[r2SCAN] tetragonal LiThNS (P4/nmm): r2SCAN-calculated gap in the absence of spin-orbit effects = 2.69 eV
[r2SCAN] tetragonal Ta2Rh2GaSb (I-42d): r2SCAN-calculated gap in the absence of spin-orbit effects = 0.92 eV
[r2SCAN] monoclinic CaReN3 (C2/c): r2SCAN-calculated gap in the absence of spin-orbit effects = 2.24 eV
[r2SCAN] triclinic BaWN3 (P1): r2SCAN-calculated gap in the absence of spin-orbit effects = 1.74 eV
[r2SCAN] trigonal ZnZrCl6 (P-31c): r2SCAN-calculated gap in the absence of spin-orbit effects = 3.69 eV
[r2SCAN] rhombohedral K3Ag3CdBr8 (R-3m): r2SCAN-calculated gap in the absence of spin-orbit effects = 2.76 eV
[r2SCAN] monoclinic C3H5BrCuN3S (P2_1/c): r2SCAN-calculated gap in the absence of spin-orbit effects = 2.47 eV
[r2SCAN] orthorhombic Cs2TiTeS2 (Cmcm): r2SCAN-calculated gap in the absence of spin-orbit effects = 1.25 eV
[r2SCAN] monoclinic CsH2Br3 (C2/c): r2SCAN-calculated gap in the absence of spin-orbit effects = 5.17 eV
[r2SCAN] Ca3SiN3F (C2/c): r2SCAN-calculated gap in the absence of spin-orbit effects = 2.97 eV
[r2SCAN] monoclinic Rb3ScO3 (C2/m): r2SCAN-calculated gap in the absence of spin-orbit effects = 3.13 eV
[r2SCAN] BaSrAsBr (R3m): r2SCAN-calculated gap in the absence of spin-orbit effects = 1.55 eV
[r2SCAN] orthorhombic LaSbTe (Pnma): r2SCAN-calculated gap in the absence of spin-orbit effects = 0.35 eV
[r2SCAN] orthorhombic K4P2Se6·4H2O (Cmce): r2SCAN-calculated gap in the absence of spin-orbit effects = 2.38 eV
[r2SCAN] rhombohedral RbGaAl2Cl8 (R-3): r2SCAN-calculated gap in the absence of spin-orbit effects = 4.83 eV
[r2SCAN] cubic Y3Bi5O12 (I-43m): r2SCAN-calculated gap in the absence of spin-orbit effects = 3.25 eV
[r2SCAN] monoclinic C14H13NO4 (Pc): r2SCAN-calculated gap in the absence of spin-orbit effects = 2.81 eV
[r2SCAN] rhombohedral Rb4YbI6 (R-3c): r2SCAN-calculated gap in the absence of spin-orbit effects = 1.08 eV
[r2SCAN] trigonal AcSc(PO4)2 (P-3m1): r2SCAN-calculated gap in the absence of spin-orbit effects = 4.72 eV
[r2SCAN] mückeite (BiCuNiS3): r2SCAN-calculated gap in the absence of spin-orbit effects = 0.45 eV
[r2SCAN] monoclinic KNaY2Cl8 (P2/m): r2SCAN-calculated gap in the absence of spin-orbit effects = 4.68 eV
[r2SCAN] orthorhombic AgCu3S2 (Ibam): r2SCAN-calculated gap in the absence of spin-orbit effects = 0.95 eV
[r2SCAN] KAsClF3 (P-1): r2SCAN-calculated gap in the absence of spin-orbit effects = 4.95 eV
[r2SCAN] Pb2Bi2S5 (P-3m1): r2SCAN-calculated gap in the absence of spin-orbit effects = 1.07 eV
[r2SCAN] rhombohedral CsIF6 (cesium hexafluoroiodate(V)) (R-3): r2SCAN-calculated gap in the absence of spin-orbit effects = 4.41 eV
[r2SCAN] monoclinic Pb3MgNb2O9 (lead magnoniobate) (Cm): r2SCAN-calculated gap in the absence of spin-orbit effects = 2.66 eV [experiment: Pb3MgNb2O9 (alloy, Pm-3m): band gap 3.41 eV (spectroscopic ellipsometry)]
[r2SCAN] monoclinic KInGeO4 (P2_1/m): r2SCAN-calculated gap in the absence of spin-orbit effects = 2.66 eV
[r2SCAN] Sr2BiSbS5 (Cmc21): r2SCAN-calculated gap in the absence of spin-orbit effects = 0.46 eV
[r2SCAN] triclinic C15H14Cl2 (P-1): r2SCAN-calculated gap in the absence of spin-orbit effects = 3.72 eV
[r2SCAN] orthorhombic HgZnSe2 (Pmn2_1): r2SCAN-calculated gap in the absence of spin-orbit effects = 0.36 eV
[r2SCAN] monoclinic Na2Si3P3 (C2/m): r2SCAN-calculated gap in the absence of spin-orbit effects = 1.45 eV
[r2SCAN] triclinic C9H5O5Re (P-1): r2SCAN-calculated gap in the absence of spin-orbit effects = 3.54 eV